## AlAs, (11-20) thin film, about 9 Å thick, with Sb for the outermost As
PBE results
vacuum work function: 4.85 eV

## (100)-oriented Ni2YSi2 surface [I4/mmm], 5.9 Å film
r2SCAN results
vacuum work function: 4.18 eV

## (110)-oriented Zn2La surface [Imma], 9.8 Å film
PBEsol results
vacuum work function: 3.16 eV

## (010)-oriented PbSnSi4Ge6 surface [Cm], 6.1 Å film
PBEsol results
vacuum work function: 4.77 eV

## (001)-oriented bcc Fe surface [Im-3m], 8.5 Å film
PBE results
vacuum work function: 3.91 eV
lab value: work function = 4.67 eV ((001) face)

## (001)-oriented B20 MnSi surface, 8.9 Å film
PBEsol results
vacuum work function: 4.34 eV

## Au [Fm-3m], (111) surface, 9.3 Å film
rSCAN results
vacuum work function: 5.28 eV
lab value: work function = 5.3 eV (single crystal, (111) face)

## D022 TiAl3 [I4/mmm], (100) surface, 3.8 Å film
LDA results
vacuum work function: 4.03 eV

## HfTaPtSe6 [Cm], sheet, 1 layer
r2SCAN+rVV10 results
remark: doubtful
vacuum work function: 4.68 eV

## (11-20)-oriented Nb2C surface [P-3m1], 4.7 Å film
PBEsol results
vacuum work function: 3.48 eV

## (001)-oriented C54 TiSi2 surface, 4.3 Å film
MS2 results
vacuum work function: 3.85 eV
lab value: TiSi2 (Fddd): work function = 3.95 eV

## purple plague (AuAl2), (111) surface, 17.3 Å film
LDA results
vacuum work function: 4.59 eV